{"formula": "Hg₂Zn₂Se₃Te", "sg": "Cm", "xc": "DFT (r2SCAN)", "lattice constant a [angstrom]": 14.17, "unit cell dimension b [angstrom]": 4.264, "unit-cell edge length c [angstrom]": 7.371, "D_calc [g/cm^3]": 6.791, "mean NN distance [angstrom]": 2.526, "β angle of the conventional unit cell [deg]": 100.1}
{"formula": "Mg₄SeTe₃", "sg": "R3m", "case": "-0.8% isotropic strain within the (0001) plane", "xc": "DFT (r2SCAN)", "lattice constant a [angstrom]": 4.442, "unit-cell edge length c [angstrom]": 44.24, "D_calc [g/cm^3]": 3.684, "mean NN distance [angstrom]": 2.702, "smallest first-neighbour distance of tellurium [angstrom]": 2.761, "maximum first-shell bond length around tellurium [angstrom]": 2.793}
{"formula": "wurtzite CdTe", "sg": "P63mc", "experiment": "a = 4.57, c = 7.47 Å, density 5.9 g/cm³ (wurtzite, 300 K)", "xc": "DFT (r2SCAN)", "lattice constant a [angstrom]": 4.632, "unit-cell edge length c [angstrom]": 7.597, "D_calc [g/cm^3]": 5.647, "mean NN distance [angstrom]": 2.839, "smallest first-neighbour distance of cadmium [angstrom]": 2.839, "maximum first-shell bond length around cadmium [angstrom]": 2.844}
{"formula": "Mg₂AgInS₄", "sg": "Cm", "xc": "DFT (r2SCAN)", "lattice constant a [angstrom]": 14.78, "unit cell dimension b [angstrom]": 4.062, "unit-cell edge length c [angstrom]": 7.053, "D_calc [g/cm^3]": 3.528, "mean NN distance [angstrom]": 2.443, "β angle of the conventional unit cell [deg]": 117.4}
{"formula": "wolframite-type InVO4", "sg": "P2/c", "case": "-1.5% biaxial strain in the (100) plane", "experiment": "unstrained InVO4 (phase not stated): density 4.61 g/cm³ (crystalline phase)", "xc": "DFT (r2SCAN)", "lattice constant a [angstrom]": 4.805, "unit cell dimension b [angstrom]": 5.547, "unit-cell edge length c [angstrom]": 4.868, "D_calc [g/cm^3]": 5.886, "mean NN distance [angstrom]": 1.828, "smallest first-neighbour distance of indium [angstrom]": 2.075}
{"formula": "In₄Se₃S", "sg": "R3m", "case": "+0.5% strain applied along the [11-20] axis", "xc": "r2SCAN+D3(BJ)", "lattice constant a [angstrom]": 3.985, "unit-cell edge length c [angstrom]": 50.08, "D_calc [g/cm^3]": 5.250, "mean NN distance [angstrom]": 2.613, "smallest first-neighbour distance of selenium [angstrom]": 2.633, "maximum first-shell bond length around selenium [angstrom]": 2.637}
{"formula": "InAl₃P₄", "sg": "P-4m2", "case": "at a pressure of 1 GPa", "xc": "DFT (r2SCAN)", "lattice constant a [angstrom]": 3.926, "unit-cell edge length c [angstrom]": 11.12, "D_calc [g/cm^3]": 3.096, "mean NN distance [angstrom]": 2.386, "smallest first-neighbour distance of indium [angstrom]": 2.514, "maximum first-shell bond length around indium [angstrom]": 2.514}
{"formula": "TaRu₃Ge₂", "sg": "P4/mmm", "case": "+0.8% strain applied along the [001] axis", "xc": "DFT (PBEsol)", "lattice constant a [angstrom]": 2.983, "unit-cell edge length c [angstrom]": 9.529, "D_calc [g/cm^3]": 12.32, "mean NN distance [angstrom]": 2.602, "smallest first-neighbour distance of germanium [angstrom]": 2.561, "maximum first-shell bond length around germanium [angstrom]": 2.609}
{"formula": "Ca₂PtO₄", "sg": "Pbam", "xc": "hybrid DFT (HSE06)", "lattice constant a [angstrom]": 5.719, "unit cell dimension b [angstrom]": 9.544, "unit-cell edge length c [angstrom]": 3.205, "D_calc [g/cm^3]": 6.441, "mean NN distance [angstrom]": 2.108}
{"formula": "O3-type sodium cobalt oxide", "experiment": "a = 2.889, c = 15.609 Å (O3 three-layer trigonal, single crystal, hexagonal setting, single-crystal diffraction)", "xc": "DFT (r2SCAN)", "lattice constant a [angstrom]": 2.884, "unit-cell edge length c [angstrom]": 15.45, "D_calc [g/cm^3]": 5.100, "mean NN distance [angstrom]": 2.027, "mean interatomic distance between cobalt and its 6 nearest neighbouring atoms [angstrom]": 1.935}
{"formula": "Cu2InGaO4", "sg": "Pnnm", "xc": "DFT (r2SCAN)", "lattice constant a [angstrom]": 5.458, "unit cell dimension b [angstrom]": 11.47, "unit-cell edge length c [angstrom]": 3.129, "D_calc [g/cm^3]": 6.371, "mean NN distance [angstrom]": 1.895}
{"formula": "Ba₂SH₂", "sg": "I4/mmm", "xc": "hybrid DFT (HSE06)", "lattice constant a [angstrom]": 4.069, "unit-cell edge length c [angstrom]": 13.73, "D_calc [g/cm^3]": 4.510, "mean NN distance [angstrom]": 2.769}